Compound	Space group	Case	Functional	Remark	Theoretical band-gap energy [eV]	experimental value
PtZn2In	I-4m2	on the lattice of PtAu2In	HSE06	-	0.00	-
IrSe₂	P4₂/mnm	-	rSCAN	-	0.00	IrSe2 (Pnma): optical gap = 1.0 eV (298 K, approximate)
Cl₂O₂W	Pmc2₁	-3% biaxial strain in the (100) plane, other dimensions held	HSE06	-	2.53	unstrained Cl2O2W (Cc): band gap = 2.8 eV (UV-vis diffuse reflectance)
HgS₃TeZn₃	R3m	-1.6% uniaxial strain along [1-100]	HSE06	doubtful: the gap is so narrow that the bands may be crossed or inverted	0.09	-
BaSrCuO2Se	I4/mmm	+1% biaxial strain in the (001) plane	PBEsol+DMFT	-	0.00	-
CsGaMg₂Se₄	I4̄2m	-	HSE06	-	2.21	-
Cd₃Mg₂S₅	Cm	-	r2SCAN	-	2.33	-
Al₂Au₂GaNiTi₃	Amm2	-	HSE06	-	0.00	-
CGeSi₆Sn₄	C2	+2.4% biaxial strain in the (001) plane	optB88-vdW	-	0.00	-
beta-GaS	P63/mmc	+2.25% uniaxial strain along [0001], other dimensions held	DD-r2SCANH	-	2.94	unstrained GaS (P63/mmc): band gap = 2.5 eV
BaO	P4₂/mnm	-	HISS+SOC	-	3.42	BaO (Fm-3m): band gap = 4.2 eV (single crystal)
Bi2O2Te	I4/mmm	+3% uniaxial strain along [001]	AM05+SOC	-	0.00	-
YLu2F3Br6	C2/m	+0.5% uniaxial strain along [001]	r2SCAN+D3(BJ)	-	4.13	-
Y3CuAl3Ge2	P-62m	-	AM05	-	0.00	-
Na₂NbO₄Tl	I4̄2m	-	LDA	-	3.36	-
Al	P6/mmm	-	r2SCAN+SOC	-	0.00	Al (Fm-3m): band gap = 0 eV (a metal, no gap)